According to DFT-r2SCAN, Ga$_3$PAs$_2$ [P3m1] has a calculated lowest direct bandgap of 1.283 eV.

According to DFT-PBEsol, MgLuPt$_2$Al$_2$ [P$\bar{3}$m1] (same cell size and shape as MgLaPt$_2$Al$_2$) has a ρλ along the c-axis of 12.69 10⁻¹⁶ Ω m².

At the DFT-PBEsol level, InGa$_2$Al$_2$P$_5$ [R3m] shows a mean atomic volume of 21.3 Å^3/atom.

At the PBEsol+D3(BJ) level, boron suboxide [R$\bar{3}$m] (pressure: 2 GPa) shows a mean atomic volume of 7.1 Å^3/atom. In the lab, B6O (R-3m) at ambient pressure shows a volume of 7.34 Å³/atom (diffraction).

At the DFT (LDA) level, T′-lanthanum cuprate [I4/mmm] (+1% (110) biaxial strain) shows an average DOS within approximately ±0.2 eV of the Fermi level of 0.159 states/eV per atom, a total energy per atom referenced to zero strain of 2.535 meV atom⁻¹ and a mean biaxial stress (tension positive) of 2.919 GPa.

At the PBEsol+DMFT level, LaNiAs [P63/mmc] shows a largest long-lived d-shell local moment in the paramagnetic state of 0.029 μB, a largest instantaneous d-shell magnetic moment of 0.985 μB and a ratio of the quasiparticle effective mass to the band mass of 1.134.

According to MACE-MPA-0 (machine-learned potential), In$_2$Ga$_3$Ge [Pm] (remark: doubtful: the cell and its end members may not have kept one structure) has an alloy formation enthalpy from the I4/mmm parent compounds InGa$_2$ and InGe$_2$ of 1.309 meV atom⁻¹.

According to DFT-PBEsol, Hf2SrBaO6 [R3, #146] ([0001], [11-20] shear strain component = +2.25%) has a frequency of the lowest Γ-point optical mode (negative values denote imaginary frequencies) of 101.8 cm⁻¹, a relative permittivity ε$_r$ (electronic contribution, averaged over directions) of 4.062 and a direction-averaged n(0) of 2.015.

At the DFT-r2SCAN level, BaAu [P63/mmc] shows an E$_{form}$ of -0.69 eV/atom.

At the DFT-r2SCAN level, ScPt$_2$Zn$_3$ [P6/mmm] (-0.5% (0001) biaxial strain) shows a mean atomic volume of 16.0 Å^3/atom.

According to WC, Ba3La [Fm-3m] has an average DOS within approximately ±0.2 eV of the Fermi level of 1.244 states/eV per atom, a mean Fermi velocity ⟨v$_F$⟩ of 2.753 10⁵ m/s, a G$_{VRH}$ of 11.39 GPa, a Hill-averaged Young's modulus of 27.28 GPa, a single-crystal elastic constant C11 of 24.56 GPa and a single-crystal elastic constant C12 of 10.22 GPa.

At the DFT-HSE06 level, Na2TiTeO6 [Fm-3m] shows a calculated lowest direct bandgap of 3.583 eV and a median of the optical transition energies of 9.295 eV.

According to PET-MAD-S 1.6 (machine-learned potential), TlSe-type InGaTe$_2$ [I4/mcm] (+2% (110) biaxial strain) (remark: without LO-TO splitting) has a highest-frequency Γ mode without LO–TO splitting of 226 cm⁻¹.

At the mBJ level, Cu2TlBSe4 [I-4] (remark: doubtful) shows a hole effective mass m$_h$* harmonically averaged over directions of 0.251 m0.

At the AM05 level, CoZn [Pm$\bar{3}$m] shows a K$_0$ of 204 GPa.

At the DFT-HSE06 level, Li$_2$YSbTeSe$_3$ [Pm] shows a calculated E$_g$ of 1.49 eV.